| Crystal | Space group | System | Theory | Remark | Average volume per atom [Å³ per atom] | expt. |
|---|---|---|---|---|---|---|
| AuO4I | I-42m | - | PBE+D3(BJ) | doubtful | 16.0 | - |
| KSn₄P₃O₁₂ | R3c | -1.2% biaxial strain in the (0001) plane | SevenNet-l3i5 (machine-learned potential) | doubtful: this method may have relaxed the cell to another structure than the given one | 18.2 | unstrained KSn4P3O12 (R3c): volume 16.74 Å³/atom (293 K, diffraction) |
| CaGa2 | R-3m | - | PET-MAD-S 1.6 (machine-learned potential) | - | 24.7 | - |
| YSc₄InN₆ | C2/m | - | r²SCAN | - | 12.2 | - |
| bcc Ta | - | - | PBE | - | 18.3 | volume 18.01 Å³/atom (diffraction) |
| AuZn₂ | I4/mmm | +1.5% uniaxial strain along [110] | PET-MAD-S 1.6 (machine-learned potential) | - | 15.4 | - |
| Si₂N₂O | Cmc2₁ | -4.5% biaxial strain in the (001) plane | PBEsol | - | 11.0 | unstrained Si2N2O (Cmc21): volume 11.70 Å³/atom (diffraction) |
| Ba₂CoMoO₆ | Fm3̄m | - | RPBE | - | 13.8 | volume 13.22 Å³/atom (diffraction) |
| FeRhPtAl | Pmmm | at 4.5 GPa | PBEsol | - | 13.2 | - |
| MgCdHgSe₃ | P3m1 | -0.8% biaxial strain in the (11-20) plane | MACE-MPA-0 (machine-learned potential) | - | 29.2 | - |
| Cu2GaAlS4 | I-4 | +2.25% biaxial strain in the (001) plane | PBE | - | 19.5 | - |
| Ta2Nb4AsP5 | Imm2 | -1.5% biaxial strain in the (001) plane | PBEsol | - | 15.6 | - |
| Ti₂GeO₂ | I4̄m2 | - | PBE+D3(BJ) | - | 16.1 | - |
| CaCNBi | R3m | - | PET-OMat-S (machine-learned potential) | - | 24.1 | - |
| ordered Hf₀.₅Zr₀.₅O₂ | I4₁/a | +1.6% uniaxial strain along [001] | PBE | - | 11.6 | - |
| AgNbS₃ | R3c | - | MACE-MPA-0+D3(BJ) (machine-learned potential) | - | 19.7 | - |
| Sr₂CaF₆ | Immm | +1.2% biaxial strain in the (001) plane | PET-MAD-S 1.6 (machine-learned potential) | - | 15.5 | - |
| AlB5N6 | P-62m | - | PBE+D3(BJ) | - | 9.5 | - |
| Ta₂N | I4₁/amd | - | PET-OMAD-S (machine-learned potential) | - | 13.1 | - |
| CdHgZn₂Se₄ | P3m1 | - | PET-OMAD-S (machine-learned potential) | - | 25.3 | - |
| In₃AlSb₃As | Pmmm | +1.6% uniaxial strain along [100] | SevenNet-0 (machine-learned potential) | - | 26.6 | - |
| Si4C3Ge | Pmm2 | at 2 GPa | rev-vdW-DF2 | - | 13.4 | - |
| InCuOTe | Pmm2 | at 0.5 GPa | PET-OMAD-S (machine-learned potential) | - | 20.2 | - |
| Pt₂HgTe₃ | P3̄m1 | -2% biaxial strain in the (0001) plane | MACE-MPA-0 (machine-learned potential) | - | 25.9 | - |